Simulation summary

## monoclinic CoCrO7P (space group P2_1), metal: Li, role: cathode
r2SCAN+U results
average discharge voltage to a 1.5 V cutoff vs. Li metal: 3.16 V
Li storage capacity down to 1.5 V: 633 mAh/g
volume expansion on discharge to 1.5 V vs. Li metal: 6 %

## monoclinic MgMnO7P2 (space group C2)
DFT-r2SCAN results
theoretical Eg: 3.83 eV

## orthorhombic Cr2Mn2NiO8 (space group Imm2)
DFT-r2SCAN results
theoretical minimum direct energy gap: 0.95 eV

## RbTlNi3S4 (space group R3m)
r2SCAN+rVV10 results
magnetization M: 0.00 μB per atom

## monoclinic CuF4Fe2O2 (space group P2_1/c)
r2SCAN+rVV10 results
energy relative to competing phases: 20 meV per atom

## Mn2Os (space group Pnma)
DFT-r2SCAN results
formation enthalpy: -0.04 eV atom⁻¹

## orthorhombic CrI3Rb (space group Pnma)
DFT-r2SCAN results
volume: 37.0 Å^3/atom
lab value: CrI3Rb (C2): volume = 37.65 Å³/atom (diffraction)

## α-NaS2Sb
r2SCAN+rVV10 results
shear elastic modulus: 17 GPa
modulus of elasticity: 43 GPa

## tetragonal Cu2ReTi2 (space group I4/mmm), element: H
DFT-r2SCAN results
average binding energy Eb of H in the voids of the host lattice: -0.12 eV atom⁻¹
volume expansion upon H insertion: 30.7 %
incorporated H content x (atoms/f.u.): 4
ΔE vs. competing phases (H-filled host): 233 meV per atom

## SrNi4Si4 (space group I4/m)
DFT-r2SCAN results
volume: 14.9 Å^3/atom

## orthorhombic Li2MgSe4Si (space group Pmn2_1)
DD-r2SCANH with spin-orbit coupling results
theoretical Eg: 4.31 eV

## orthorhombic HfPbS3 (space group Pnma)
DFT (LDA) results
volume: 22.1 Å^3/atom
lab value: volume = 23.40 Å³/atom (diffraction)